Calculated properties

Formula & Space group & Case & Method & Volume [Å3/atom] & measured \\
\hline
RbAu & Pm-3m & - & PET-MAD-S 1.6 (machine-learned potential) & 33.7 & volume = 34.41 Å³/atom (293 K, diffraction) \\
Y2NAs & P3m1 & - & PET-OMat-S (machine-learned potential) & 24.8 & - \\
Sn3GeSi8 & Cm, monoclinic & under uniaxial strain of +1% in the [010] direction & PET-OMAD-S (machine-learned potential) & 23.5 & - \\
Cs3TaO8 & I-42m, tetragonal & ε_biax = -1.5% in the (110) plane & PET-OMat-S (machine-learned potential) & 19.7 & - \\
FePtPdNi & Pmmm, orthorhombic & ε_biax = +0.75% in the (010) plane & EAM (force field) & 12.9 & - \\
MnFe2Co4Ni5 & Pmmm, orthorhombic & under uniaxial strain of +2.4% in the [001] direction & MEAM (force field) & 11.3 & - \\
Ta3VO10 & Pmm2, orthorhombic & - & PBE & 12.4 & - \\
ZrSiO4 & I41md & - & SevenNet-0+D3(BJ) (machine-learned potential) & 10.4 & ZrSiO4 (I41/amd): volume = 10.94 Å³/atom (diffraction) \\
SiGe & Pm & - & PBE & 22.1 & - \\
CZTSe & I-42m, tetragonal & - & PBEsol & 23.4 & volume = 22.93 Å³/atom (diffraction) \\
Y2SnSiO7 & Cm, monoclinic & - & PBEsol & 14.2 & - \\
ordered Sn0.5Ge0.125Si0.375 & Pm, monoclinic & under uniaxial strain of -1% in the [010] direction & PET-OMAD-S (machine-learned potential) & 27.0 & - \\
In4CN3 & Pm-3m, cubic & - & PBEsol & 12.8 & - \\
Al3As2Sb & P3m1, trigonal & ε_biax = +0.5% in the (10-10) plane & PET-OMat-S (machine-learned potential) & 25.9 & - \\
Si2GeC & P-4m2 & -0.8% uniaxial strain along [110] & PBEsol & 15.0 & - \\
WMo7Ir5Pt3 & Pm, monoclinic & under uniaxial strain of +1% in the [001] direction & MACE-MPA-0 (machine-learned potential) & 15.1 & - \\